Simulation summary

compound	space group	case	theory	remark	calculated band gap [eV]	expt.
orthorhombic Al1 Ga1 P1 Sb1	Pmm2, #25	-	rev-vdW-DF2	doubtful: the gap is so narrow that the bands may be crossed or inverted	0.14	-
rhombohedral Ni1 Pt1	R$\bar{3}$m, #166	-	vdW-DF-C09	-	0.00	Pt0.5Ni0.5 (alloy, disordered fcc, Fm-3m): band gap 0 eV (a metal, no gap)
ScYN2	P3m1	-	optB88-vdW	doubtful: the gap is so narrow that the bands may be crossed or inverted	0.10	-
double perovskite strontium zinc tungstate	P2$_1$/c, #14	(001) in-plane biaxial strain of +2%, no out-of-plane cell relaxation	HSE06@PBE	doubtful: the step to a band edge, which was taken from another method's bands, may not hold here	4.95	-
tetragonal Ba2 Hf1 O6 Ti1	P4/mmm, #123	-	r2SCAN	doubtful: the cells may differ in a second way, such as a distortion that only some of them made, so their differences needn't come from the stated change	2.78	BaHf0.5Ti0.5O3 (alloy, amorphous): optical gap 4.6 eV (film, direct allowed transition fit, spectroscopic ellipsometry)
hexagonal As1 Bi2 In2 Y1	P$\bar{6}$m2, #187	-	PBE+D3(BJ)	-	0.00	-
rhombohedral Ga2 Se1 Te1	R3m, #160	under biaxial strain of -1.5% in the (0001) plane	HSE06@PBE	doubtful: the step to a band edge, which was taken from another method's bands, may not hold here	0.98	GaTe0.5Se0.5 (alloy, monoclinic, C2/m): band gap 1.8 eV (nanostructure, photoluminescence)
MgZnO2	I-42d	+1% biaxial strain in the (100) plane	PBE+D3	-	2.02	Mg0.5Zn0.5O (alloy): band gap 4.5 eV (film, metastable solid solution)
tetragonal Pb1 Se1 Sn1 Te1	P4/mmm, #123	-	AM05	-	0.00	-
hexagonal Mo1 S2 Te2 W1	P$\bar{6}$m2, #187	under biaxial strain of -0.8% in the (10$\bar{1}$0) plane	HSE06	doubtful: the step to a band edge, which was taken from another method's bands, may not hold here	0.00	-
monoclinic Al1 Ga1 Se3	C2/m, #12	under biaxial strain of -1% in the (001) plane	PBE+D3(BJ)	-	0.18	-
cubic I4 Li1 Na3	P$\bar{4}$3m, #215	-	HSE06@PBE	-	4.80	-
orthorhombic zirconium oxide	Pca2$_1$, #29	-	LAK	-	4.49	ZrO2 (phase not stated): band gap 5.8 eV
rhombohedral Bi1 Sb7	R3m, #160	-	LDA	-	0.00	-
beta-gallium monosulfide	P6$_3$/mmc, #194	-	HSE06	-	2.25	band gap 2.52 eV (layered hexagonal, photoconductivity spectroscopy)
V3O4	Fd-3m	-2.4% biaxial strain in the (001) plane	AM05	-	0.00	-